Calculated properties

Formula & Symmetry & Case & experiment & Functional & Result \\
\hline
Hf3S5Se & #8 & sheet, 2-layer stack & bulk Hf3S5Se (alloy, P-3m1): band gap 1.73 eV (300 K, optical absorption edge) & HSE06@PBE & theoretical smallest direct gap 1.901 eV \\
Zn4S3Se & #156 & - & - & PBEsol & theoretical widest gap near the Fermi level 1.551 eV; theoretical gap between filled and empty levels 1.551 eV \\
TaGe2 & P6222 & (0001) surface, 17.9 Å film & - & PBEsol & density of states within about 0.2 eV of the Fermi level 0.576 states/eV per atom \\
PdNiSi2 & P4mm & (110) surface, 6.8 Å film & - & PBE & work function 4.71 eV \\